Calculated properties

| Crystal | Space group | System | observed | Method | Remark | Result |
|---|---|---|---|---|---|---|
| Au3Ag | I4/mmm | (100) surface, 4.1 Å film | - | r²SCAN+SOC | doubtful: it includes the strain energy of another functional's geometry | surface formation energy 1.12 J m-2 |
| (001) tetragonal ScFe4Si2 surface | P4_2/mnm | 9.3 Å thick | - | r2SCAN meta-GGA | doubtful: it includes the strain energy of another functional's geometry | surface formation energy 2.11 J m-2 |
| In6PAs5 | R3 | - | - | HSE06 hybrid DFT | - | enthalpy of formation -0.36 eV per atom |
| (100) tetragonal BaVNiP2 surface | I-4m2 | 7.7 Å thick | - | DFT (PBEsol) | - | mean NN distance 2.437 angstrom; film thickness (nucleus to nucleus) 6.316 angstrom; shortest interatomic distance 2.180 angstrom |
| Pd3Au8 | C2/m | Hg substituting for Au (site 3 of 4), 1 in 24 | - | mBEEF | - | density of states within about 0.4 eV of the Fermi energy 0.317 states/eV per atom |
| hexagonal NbPd3 | P6_3/mmc | - | - | vdW-DF3-opt2 | - | density of states within about 0.4 eV of the Fermi energy 0.567 states/eV per atom |
| monoclinic barium metatitanate (BaTiO3) | C2/c | (010) slab, 10.8 Å thick | - | r²SCAN+D3(BJ)-ATM | - | surface formation energy 0.70 J m-2 |
| monoclinic Rb4RhO4 | C2/m | - | - | DFT (PBEsol) | doubtful | effective mass of electrons 3.79 m0 |
| (010) monoclinic LiMgCl2Br surface | P2_1/m | 5.6 Å thick | - | HSE06 hybrid DFT | - | mean NN distance 2.355 angstrom; film thickness (nucleus to nucleus) 5.965 angstrom; shortest interatomic distance 2.276 angstrom |
| cubic LaOH | F-43m | neutral point defect Li_{i}, calculated in a cell of 24 atoms | - | DFT (PBEsol) | - | maximum site-projected spin moment 0.152 Bohr magnetons |
| (100) trirutile LiNbWO6 surface | - | 7.0 Å thick | - | HSE06 hybrid DFT | - | conduction band minimum below the vacuum level 4.59 eV |
| orthorhombic W6Nb3Mo3Pt4 | Fmm2 | - | - | DFT (PBEsol) | - | density 16.26 g/cm3; mean NN distance 2.761 angstrom; lattice constant a 7.976 angstrom; unit cell dimension b 8.059 angstrom; lattice parameter c 15.57 angstrom; average distance from Mo to its 12 nearest neighbors 2.800 angstrom |
| Ta3Ag2 | I4/mmm | (110) surface, 4.7 Å film | - | r²SCAN+SOC | doubtful: it includes the strain energy of another functional's geometry | surface formation energy 1.91 J m-2 |
| orthorhombic Ta3WS6Se2 | Imm2 | - | - | r²SCAN+D3(BJ) | - | density of states within about 0.4 eV of the Fermi energy 0.480 states/eV per atom |
| monoclinic In2Ga4As5Sb | C2 | point defect Te_{As} (site 1 of 3), 1 out of 10 | - | PET-OMat-S (machine-learned potential) | - | energy of substitution 0.09 eV |
| monoclinic LuSbI6 | C2 | - | - | HSE06+SOC | - | calculated largest eigenvalue gap in the neighborhood of the Fermi level 2.676 eV; calculated E_LUMO − E_HOMO 2.676 eV |
| (10-11) rhombohedral NiCu2Sn4 surface | R-3m | 10.8 Å thick | - | DFT (PBEsol) | - | surface formation energy 0.83 J m-2 |
| BaGaSbF | P4/nmm | - | - | DFT (PBEsol) | - | volume 23.9 Å³/atom |
| ScV4Ru5 | P4/mmm | - | - | MACE-MPA-0 (machine-learned potential) | - | stiffness matrix element C44 82.49 GPa; νH 0.356; polycrystalline P-wave velocity 4.495 km/s; S-wave velocity of the polycrystalline material 2.123 km/s; Debye temperature from elastic wave velocities 293.8 K |
| CsSnFBr2 | P-1 | neutral Cs vacancy, 30-atom cell, from the pure elements | - | DFT (PBEsol) | doubtful: it relaxed to a cell whose proportions differ from the given one's by over 8% | formation energy 4.16 eV |
| triclinic SrPtAu11 | P-1 | neutral point defect V_{Au} (site 7 of 7), vs. pure elements, 26 atoms/cell | - | r²SCAN+SOC | doubtful: it includes the strain energy of another functional's geometry | formation energy 0.39 eV |
| (0001) rhombohedral Rh2Ni3 surface | R-3m | 10.3 Å thick | - | LDA (VWN) | - | net magnetization 0.66 μB/atom |
| (100) tetragonal In4AlP3Sb2 surface | I-4m2 | 6.4 Å thick | - | PET-OMat-S (machine-learned potential) | - | surface formation energy 0.52 J m-2 |
| wurtzite gallium monophosphide | P6_3mc | point defect Cl_{P}, 1 out of 18 | - | r2SCAN meta-GGA | - | energy of substitution 2.29 eV |
| (100) tetragonal TiNi2Si2 surface | P4/nmm | 5.4 Å thick | - | DFT (PBEsol) | - | density of states within about 0.2 eV of the Fermi energy 0.761 states/eV per atom |
| Ta3W2Mo3P8 | Pm | neutral W-on-Ta antisite (site 2 of 3), 32-atom cell | - | r²SCAN+SOC | - | density of states within about 0.4 eV of the Fermi energy 0.395 states/eV per atom |
| tetragonal Mg2PdIn | P4/mmm | - | - | PET-OMAD-S (machine-learned potential) | - | volume 18.2 Å³/atom |
| (010) monoclinic Ba3Ag2Sn2 surface | C2/m | 12.4 Å thick | - | AM05 | - | electron work function 1.83 eV |
| (100) tetragonal Hg2Zn3S4Se surface | I-4m2 | 7.9 Å thick | - | vdW-DF3-opt1 | - | calculated direct band gap 1.125 eV |
| (11-20) hexagonal Sr3NBi surface | P6_3/mmc | 10.9 Å thick | Sr3NBi (Pm-3m): optical gap = 0.89 eV (at an unstated temperature, by diffuse reflectance, on a powder) | HISS+SOC | doubtful: the gap is so narrow that the bands may be crossed or inverted | calculated band gap Eg 0.10 eV |
| orthorhombic RbCuMnTeS | C222_1 | - | - | r2SCAN meta-GGA | not the ground state | net magnetization 1.00 μB/atom |
| KLiZnO2 | C2/m | Fe substituting for Zn, 1 in 6 | - | PBE0 | doubtful | calculated largest eigenvalue gap in the neighborhood of the Fermi level 2.973 eV |